Computed values

formula & symmetry & system & functional & remark & result & expt. \\
\hline
Cd2ZnS2Se & Imm2 & - & PET-OMAD-S (machine-learned potential) & - & ΔH$_f$ -0.66 eV atom⁻¹ & - \\
MoSe$_2$ & - & P$_{\mathrm{Se}}$ center in a sheet, doped with 12.5% phosphorus & LDA & - & calculated electronic gap between occupied and empty levels 0.000 eV & - \\
GaAl$_2$In$_3$P$_2$As$_4$ & C2 & - & GGA-PBE & - & volume 25.4 A^3/atom & - \\
ZnMn$_2$S$_3$ & Immm & (001) surface plane, d$_{slab}$ = 10.7 Å & PET-OMat-S (machine-learned potential) & not the ground state & surface formation energy 0.58 J/m2 & - \\
MoS$_2$ & - & Sb$_{\mathrm{Mo}}$ center in a sheet, substitution level 1/12 & LDA & - & vacuum work function 5.86 eV & - \\
TiTaC2 & R-3m & (11-20) surface, 6.2 Å film & GGA-PBEsol & - & average distance from each atom to its closest neighbor 2.059 Å; z$_{max}$ − z$_{min}$ of the slab's atomic positions 4.760 Å; smallest interatomic separation 1.999 Å & - \\
SnCd$_2$O$_4$ & - & (010) slab, about 10 Å thick, with zinc in place of the outermost cadmium & GGA-PBEsol & - & EA 5.74 eV & - \\
InAlP2 & P3m1 & neutral Al-on-P antisite (next to 4 Al), 32-atom cell, from the pure elements & r²SCAN & doubtful & defect formation energy 4.19 eV & - \\
Si$_3$GeN$_4$O$_2$ & P1 & - & GGA-PBEsol & - & Debye characteristic temperature from elastic data 716.1 K & - \\
FeCo & P$\bar{6}$m2 & (11$\bar{2}$0) surface plane, d$_{slab}$ = 6.1 Å & GGA-PBEsol & - & average distance from each atom to its closest neighbor 2.325 Å; z$_{max}$ − z$_{min}$ of the slab's atomic positions 5.398 Å; smallest interatomic separation 2.293 Å & - \\
SrPbF4 & R-3m & (11-20) surface, 8.3 Å film & HSE06@PBE & - & calculated bandgap energy 6.15 eV & - \\
VPbO$_3$ & P4mm & - & LDA & - & electronic DOS in a window of about ±0.4 eV centered on the Fermi energy 0.394 states/eV per atom; spin polarization near the Fermi level 93.07 %; highest spin magnetic moment among all atomic sites 1.064 μB & - \\
Co$_2$MoTa$_3$ & Fmm2 & - & EAM (force field) & - & volume 15.2 A^3/atom & - \\
PtHfSi$_2$ & Pmc2$_1$ & (010) surface plane, d$_{slab}$ = 6.8 Å & GGA-PBE & - & vacuum work function 3.39 eV & - \\
ScGaO3 & Cm, monoclinic & Hg-for-Sc substitution (6-fold site), substitution level 1/6 & GGA-PBE & - & net spin magnetisation per cell 1 μB; highest spin magnetic moment among all atomic sites 0.161 μB & - \\
demicheleite-(Br) (BiSBr) & Pnma & Ge substituting for Bi, 1 in 8 & r2SCAN+D3(BJ) & - & cell length a 8.236 Å; b-axis lattice constant 4.030 Å; lattice parameter c 9.868 Å; avg. dopant–NN distance (5 neighbors) 2.686 Å; volume change per atom -0.568 % & - \\
BiPdHf & I4mm & - & r2SCAN+SOC & - & electronic DOS in a window of about ±0.2 eV centered on the Fermi energy 0.468 states/eV per atom; average Fermi velocity 5.239 10⁵ m/s & - \\
HfZrH4 & Imma & Ti substituting for Zr (site 2 of 2), 1 in 4 & r2SCAN+rVV10 & - & electronic DOS in a window of about ±0.4 eV centered on the Fermi energy 0.227 states/eV per atom & - \\
InBi & P4/nmm & (001) surface, 9.8 Å film & GGA-PBE & doubtful: it includes the strain energy of another functional's geometry & surface formation energy 0.17 J/m2 & - \\
MnCoAl2 & P4/mmm & (110) surface, 4.0 Å film & GGA-PBEsol & - & magnetization M 0.65 μ_B/atom & - \\
SnGe$_2$O$_6$ & C2 & - & GGA-PBEsol & - & volume 14.7 A^3/atom & - \\
ScAl3N4 & Cm & (010) surface, 8.1 Å film & GGA-PBE & - & surface formation energy 1.69 J/m2 & - \\
HfZrGe2O8 & I-4 & - & GW (G0W0@PBE) & - & calculated bandgap energy 5.76 eV & - \\
monoclinic NaOH & P2$_1$/m & (010) surface plane, d$_{slab}$ = 6.7 Å & GGA-PBEsol & - & EA 1.42 eV & - \\
Al2InGaTe3Se & Immm, orthorhombic & (010) facet, t_film = 5.8 Å & r²SCAN & - & electronic DOS in a window of about ±0.2 eV centered on the Fermi energy 0.367 states/eV per atom & - \\
3R-GaSe & - & two-dimensional crystal, 2-layer slab & HSE06+D4 & - & calculated bandgap energy 2.33 eV & GaSe (R3m): band gap = 2.3 eV (film, doped, 3 layers, 77 K, Scanning tunnelling spectroscopy) \\
rock salt InP & - & (001) surface plane, d$_{slab}$ = 16.4 Å & r²SCAN & - & electronic DOS in a window of about ±0.2 eV centered on the Fermi energy 0.522 states/eV per atom & - \\
AsPN$_2$F$_4$ & Cm & C$_{\mathrm{N}}$ center (site 1 of 2), substitution level 1/6 & LDA & - & net spin magnetisation per cell 1 μB; highest spin magnetic moment among all atomic sites 0.253 μB & - \\
Hf$_2$SeS$_3$ & P$\bar{3}$m1 & - & PBE+D3(BJ) & - & highest zone-center phonon frequency of the computed cell 326.3 cm^-1 & - \\
Cd$_2$SeTe & P4/nmm & (100) surface plane, d$_{slab}$ = 4.2 Å & WC & doubtful: it includes the strain energy of another functional's geometry & surface formation energy 0.42 J/m2 & - \\
Cd$_4$PbSe$_5$ & Imm2 & (100) surface plane, d$_{slab}$ = 8.9 Å & GGA-PBE & - & VBM depth below vacuum 5.18 eV & - \\
Ga$_2$NAs & R3m & C$_{\mathrm{N}}$ center, substitution level 1/7 & MACE-MPA-0 (machine-learned potential) & - & substitution energy E$_{sub}$ 1.55 eV & - \\